Computed values

HISS run on Sm₂Mo₂C₃ in C2/m, #12 finished: density of states within about 0.2 eV of the Fermi level = 0.390 states/eV per atom, spin polarisation near the Fermi level = 18.86 %, largest spin moment on one atom = 5.003 μB
DFT (LDA) run on MnAuAg in I4mm, #107, (110) facet, 9.4 Å film (remark: doubtful: it includes the strain energy of another functional's geometry) finished: surface energy = 1.69 J/m2
r2SCAN+D3(BJ)+SOC run on Nb₂IrRh in P4/mmm, #123, neutral Rh_Ir defect, 32-atom cell, from the pure elements (remark: doubtful: it includes the strain energy of another functional's geometry) finished: formation energy = 0.29 eV
BLYP run on La₂O in P4/mmm, #123 finished: density of states within about 0.2 eV of the Fermi level = 0.985 states/eV per atom, mean Fermi velocity = 4.006 10⁵ m/s
TM run on SrCaPtAu in F4̄3m, #216, (110) facet, 5.1 Å film (remark: doubtful) finished: work function = 2.51 eV
DFT-HSE06 run on ScAg₈Zn₂, (110) thin film, about 8 Å thick (on the ordered crystal's own axes), with Cd for the outermost Ag finished: work function = 4.08 eV
SevenNet-0 (machine-learned potential) run on NbMoNi₂Al₄ in P4̄m2, #115, neutral V_Al defect (next to 4 Al, 4 Nb and 4 Ni), 32-atom cell, from the pure elements finished: formation energy = 1.80 eV
HISS run on TiCoPtGa, (100) thin film, about 10 Å thick finished: density of states within about 0.2 eV of the Fermi level = 0.460 states/eV per atom
DFT-HSE06 run on Fe₄Co₃PtNi₂ in P4mm, #99, (110) facet, 4.0 Å film (remark: doubtful) finished: magnetic moment = 2.06 μB/atom
DFT-r2SCAN run on La₂Lu₂Co₂Sn₅ in Cm, #8 finished: density = 8.353 g/cm³, mean distance to the nearest neighbour = 2.763 Å, lattice constant a = 13.90 Å, lattice constant b = 4.476 Å, lattice constant c = 10.78 Å, β of the conventional cell = 127.4 °
PET-OMat-S (machine-learned potential) run on AgAl in P2₁/m, #11 finished: volume = 17.3 Å³/atom [experiment: AgAl (R-3m): volume 17.18 Å³/atom (diffraction)]
DFT-PBEsol run on BaPt₂P₃ in P2₁/c, #14 finished: lattice constant a = 8.303 Å, lattice constant b = 5.771 Å, lattice constant c = 11.58 Å, density = 7.746 g/cm³, mean distance to the nearest neighbour = 2.393 Å, β of the conventional cell = 106.5 ° [experiment: a = 8.352 Å (X-ray diffraction, on the paper's own axes)]
DFT-r2SCAN run on InGa₃Al₂Sb₆ in C2, #5, neutral V_Ga defect (site 2 of 3), 36-atom cell finished: mean outward shift of the defect site's first shell of neighbours = -0.222 Å, largest shift of a host atom = 0.245 Å
DFT-HSE06 run on Ge2SeTe in P21/m, sheet, 2 layers (remark: doubtful: the cells may differ in a second way, such as a distortion that only some of them made, so their differences needn't come from the stated change) finished: computed band gap = 0.69 eV
SevenNet-l3i5 (machine-learned potential) run on Zr2Ni2Li in P4/mbm finished: shear modulus (Hill average) = 29.87 GPa, Young's modulus (Hill average) = 82.58 GPa, elastic constant C11 = 132.7 GPa, elastic constant C12 = 96.91 GPa, elastic constant C13 = 111.6 GPa, elastic constant C33 = 167.3 GPa
vdW-DF run on Mn₂Cr₃GaS₈ in R3̄m, #166 finished: largest spin moment on one atom = 4.222 μB